Fe13Sn3 [Pm-3m]
functional: DFT-PBEsol
cell parameter a: 5.853 Å
ρ_calc: 8.961 g/cm³
average distance from each atom to its closest neighbor: 2.467 Å

C3H9ClSn [P21/m], at 4 GPa
functional: HSE06+D3
volume per atom: 9.2 Å^3/atom

LaZnGa [No. 12]
functional: PET-OMat-S (machine-learned potential)
θD^el: 270.4 K

La2AsSe [No. 123]
functional: BEEF-vdW
DOS near EF (about ±0.4 eV): 0.520 states/eV per atom
configurational energy (Pmmn ordering taken as zero): 3.384 meV atom⁻¹

Mg2BeCd3Te6 [No. 156], -0.5% biaxial strain in the (0001) plane
functional: DFT-HSE06
calculated electronic band gap: 1.97 eV

Hg3Cd2S5 [R3m], on the lattice of Pb3Cd2S5
functional: EV93
remark: doubtful: the gap is so narrow that the bands may be inverted
me*: 0.14 m_0

CdZn2O3 [No. 156], +1.5% biaxial strain in the (10-10) plane
functional: DFT-PBEsol
volume per atom: 13.2 Å^3/atom

Ge3Si2C3 [Fmm2]
functional: MACE-MPA-0 (machine-learned potential)
heat of formation: 0.30 eV/atom

CoIn2TiO6 [No. 146], +1.5% biaxial strain in the (0001) plane
functional: DFT-PBEsol
remark: doubtful: the gap is so narrow that the bands may be inverted
me*: 1.49 m_0

YAuGa [No. 12]
functional: SevenNet-0 (machine-learned potential)
volume per atom: 21.1 Å^3/atom

MgBeMn2Te4 [No. 160]
functional: DFT-HSE06
remark: not the ground state
volume per atom: 30.4 Å^3/atom

FeCu7 [Fm-3m], on the lattice of FeIr7
functional: DFT-PBEsol
magnetic moment per atom: 0.38 μ_B/atom

VNi6Si [No. 123], -0.8% uniaxial strain along [100]
functional: DFT-r2SCAN
volume per atom: 10.6 Å^3/atom

RuCoPbO6 [No. 149]
functional: DFT-PBEsol
volume per atom: 12.0 Å^3/atom

SrZn5 [No. 216], on the lattice of SrAg5
functional: DFT-r2SCAN
DOS near EF (about ±0.2 eV): 0.373 states/eV per atom
C11: -4.40 GPa
C12: 45.52 GPa
C44: -40.63 GPa

ZnTl3AsSe4 [No. 1]
functional: PET-MAD-S 1.6+D3(BJ) (machine-learned potential)
lowest zone-centre optic mode frequency (negative when imaginary): 41.93 cm^-1

Ni3In2Te2 [No. 12], on the lattice of Ni3Bi2Te2
functional: PBEsol+DMFT
largest local d moment surviving at long times in the paramagnet: 0.090 μB
max. instantaneous d moment: 0.978 μB
QP mass enhancement: 1.285

Fe3Pt2Ni5 [No. 156]
functional: EAM (force field)
remark: without LO-TO splitting
highest optical phonon frequency at Γ: 298 cm^-1

SiSn [No. 91]
functional: HSE12s
calculated electronic band gap: 0.43 eV

MgCd2O3 [No. 156]
functional: PET-OMAD-S (machine-learned potential)
volume per atom: 14.8 Å^3/atom

Co2Pt7 [No. 69]
functional: EAM (force field)
G_Hill: 76.20 GPa
Young's modulus (Voigt–Reuss–Hill average): 209.5 GPa
Poisson's ratio (Hill): 0.375
polycrystalline longitudinal sound velocity: 4.423 km/s
speed of sound (shear waves, polycrystal): 1.980 km/s
θD^el: 275.4 K

Cd4Zn4Se7Te [Pmm2]
functional: Stillinger-Weber (force field)
bulk modulus K: 60 GPa

InAl4N2P3 [R3m]
functional: SevenNet-0+D3(BJ) (machine-learned potential)
volume per atom: 17.0 Å^3/atom

CH8N4O4Se [No. 2]
functional: HSE06+D3(BJ)
remark: doubtful: it includes the strain energy of another functional's geometry
heat of formation: -0.49 eV/atom

Ir2CoRuSi2 [No. 156]
functional: PET-OMat-S (machine-learned potential)
bulk modulus K: 230 GPa

HfPt2 [No. 139]
functional: DFT-PBEsol
remark: without LO-TO splitting
highest optical phonon frequency at Γ: 156 cm^-1

wolframite-type magnesium tungstate [No. 13], -1.5% uniaxial strain along [010]
functional: DFT-HSE06
volume per atom: 10.9 Å^3/atom
experimental value: unstrained MgWO4 (P2/c): volume 10.98 Å³/atom (diffraction)

Li2CaPbCl6 [No. 146], +3% uniaxial strain along [0001]
functional: DFT-r2SCAN
remark: doubtful
hole effective mass (harmonic mean over directions): 2.620 m_0

CsBi4Te6 [C2/m]
functional: HSEsol
me*: 0.23 m_0

Na3BrI2 [No. 1], Cm order with 56% unlike pairs
functional: DFT-HSE06
calculated electronic band gap: 4.69 eV

Mn3Co [No. 194]
functional: rev-vdW-DF2
remark: doubtful: it includes the strain energy of another functional's geometry
heat of formation: -0.09 eV/atom

Ti5Mo3C2N2 [C2]
functional: DFT-r2SCAN
shortest N–neighbor distance in the first coordination shell: 2.030 Å
longest N–neighbour distance in the first coordination sphere: 2.160 Å